{"formula": "layered perovskite TiLaNaO4", "xc": "r²SCAN", "V/N [A^3/atom]": 13.2}
{"formula": "ZrAsTe", "sg": "Immm", "xc": "r²SCAN", "V/N [A^3/atom]": 24.1}
{"formula": "orthorhombic MgBa4Si2N6", "sg": "Fddd", "xc": "r²SCAN", "V/N [A^3/atom]": 17.6}
{"formula": "orthorhombic Ti6Ge5", "sg": "Ibam", "measured": "volume = 16.00 Å³/atom (diffraction)", "xc": "r²SCAN", "V/N [A^3/atom]": 15.9}
{"formula": "orthorhombic Nb2NdO6F", "sg": "Imma", "xc": "r²SCAN", "V/N [A^3/atom]": 14.3}
{"formula": "tetragonal Ni4YP2", "sg": "P42/mnm", "xc": "r²SCAN", "V/N [A^3/atom]": 12.7}
{"formula": "monoclinic Bi2ClF5", "sg": "P21/m", "xc": "r²SCAN+rVV10", "V/N [A^3/atom]": 15.5}
{"formula": "monoclinic Na2CN2", "sg": "C2/m", "xc": "r²SCAN", "V/N [A^3/atom]": 12.7}
{"formula": "tetragonal Mo2Ca2SrBa3O12", "sg": "P-4m2", "xc": "r²SCAN", "V/N [A^3/atom]": 14.6}
{"formula": "LaSi", "sg": "Cmcm", "measured": "LaSi (Pnma): volume = 25.16 Å³/atom (diffraction)", "xc": "r²SCAN", "V/N [A^3/atom]": 25.8}
{"formula": "triclinic Cu5O10P2", "sg": "P-1", "measured": "volume = 11.35 Å³/atom (diffraction)", "xc": "r²SCAN+U", "V/N [A^3/atom]": 11.1}
{"formula": "tetragonal Al3Fe2Mn", "sg": "P4/mmm", "case": "treated as non-magnetic", "xc": "r²SCAN", "V/N [A^3/atom]": 11.7}
{"formula": "orthorhombic TaCu2KSe4", "sg": "Ama2", "measured": "volume = 25.52 Å³/atom (diffraction)", "xc": "r²SCAN+rVV10", "V/N [A^3/atom]": 25.3}
{"formula": "tetragonal Mo2TaTi2", "sg": "I4/mmm", "xc": "r²SCAN+rVV10", "V/N [A^3/atom]": 16.4}
{"formula": "crednerite (MnCuO2)", "measured": "volume = 11.38 Å³/atom (diffraction)", "xc": "r²SCAN+U+rVV10", "V/N [A^3/atom]": 11.4}
{"formula": "triclinic InZn3CuS5", "sg": "P1", "xc": "r²SCAN", "V/N [A^3/atom]": 20.2}
{"formula": "rhombohedral AlFe3Y2", "sg": "R-3m", "xc": "r²SCAN", "V/N [A^3/atom]": 17.5}
{"formula": "triclinic LiNaB2N2H10", "sg": "P-1", "measured": "volume = 9.06 Å³/atom (296 K, diffraction)", "xc": "r²SCAN", "V/N [A^3/atom]": 8.7}
{"formula": "orthorhombic SnCa2O4", "sg": "Pbam", "measured": "volume = 13.02 Å³/atom (diffraction)", "xc": "r²SCAN", "V/N [A^3/atom]": 13.0}
{"formula": "BaSr2(PO4)2", "sg": "R-3m", "xc": "r²SCAN", "V/N [A^3/atom]": 13.3}
{"formula": "FeNi4Zn3", "sg": "P4/mmm", "xc": "r²SCAN", "V/N [A^3/atom]": 11.5}
{"formula": "tetragonal spinel Mn2ZnO4", "measured": "volume = 10.80 Å³/atom (diffraction)", "xc": "r²SCAN+U", "V/N [A^3/atom]": 10.8}
{"formula": "YCoGa", "sg": "Pnma", "case": "no spin", "xc": "r²SCAN", "V/N [A^3/atom]": 17.4}
{"formula": "tetragonal Ga3CuNi4", "sg": "P4/mmm", "xc": "r²SCAN", "V/N [A^3/atom]": 11.6}